First-principles data

wurtzite CdSe [P6_3mc] / WC / hole mass (harmonic mean over directions) 0.150 m_e; vs lab value: hole mass 0.6 m_e
In5Cl9 [R-3c], (0001) plane strained biaxially by -2.4% / PBEsol (remark: doubtful) / hole mass (harmonic mean over directions) 2.752 m_e
BaSrTi2O6 [P4/mmm], [110]–[001] shear strain: +4.5% / GLLB-SC (remark: doubtful) / hole mass (harmonic mean over directions) 1.358 m_e
K4SnS4 [P-43m], +1.5% biaxial (001) strain at constant perpendicular cell length / PBEsol+D3(BJ) (remark: doubtful) / hole mass (harmonic mean over directions) 5.694 m_e
Na3VO4 [I-42m] / r²SCAN (remark: doubtful) / hole mass (harmonic mean over directions) 6.966 m_e
HfGeO4 [P-4m2] / r²SCAN (remark: doubtful) / hole mass (harmonic mean over directions) 1.649 m_e
SrCaTiSnO6 [I-4], (100) plane strained biaxially by -0.5% / PBE (remark: doubtful) / hole mass (harmonic mean over directions) 2.160 m_e
ordered Ge1.5Si1.5N4 [P-6], (0001) plane strained biaxially by -2.25% / AM05 / hole mass (harmonic mean over directions) 1.354 m_e
ordered Hf0.25Zr0.75O2 [Pmmm] / vdW-DF-C09 / hole mass (harmonic mean over directions) 1.931 m_e
In2GaAlO6 [P-6m2], +2.4% uniaxial strain along [0001], other dimensions held / optB88-vdW / hole mass (harmonic mean over directions) 1.984 m_e
In2Sn2O7 [Fd-3m] / PBE (remark: doubtful: the gap is so narrow that the bands may be inverted) / hole mass (harmonic mean over directions) 0.933 m_e
cubic CsPbBr3 [Pm-3m], at 0.5 GPa / PBE / hole mass (harmonic mean over directions) 0.166 m_e; vs lab value: CsPbBr3 (Pnma) at ambient pressure: hole mass 0.26 m_e (angle-resolved photoelectron spectroscopy)
Bi2FeAlO6 [R3] / vdW-DF-C09 (remark: doubtful) / hole mass (harmonic mean over directions) 4.707 m_e
ZnLa4HgSe8 [I-4], (001) plane strained biaxially by -1% / PBE / hole mass (harmonic mean over directions) 0.760 m_e / energy relative to the unstrained cell 1.315 meV/atom / mean in-plane stress, positive in tension -0.619 GPa
InGaO3 [R3c] / PBE+D3(BJ) / hole mass (harmonic mean over directions) 1.542 m_e
ordered Mg0.5Cd0.5Te [P3m1], external pressure of 4 GPa / GLLB-SC / hole mass (harmonic mean over directions) 0.381 m_e